Formula  Space group  Case  Method  Remark  Result  experiment
CaFeOS  Cmc21  -1% biaxial strain in the (001) plane  vdW-DF-cx  -  calculated band gap 0.00 eV  unstrained CaFeOS (polar hexagonal layered, CaZnOS type, P63mc): band gap 1.43 eV (powder, diffuse reflectance UV-visible spectroscopy)
InAlO3  R32  -  DFT-LDA  doubtful  hole mass (harmonic mean over directions) 1.857 m_e  -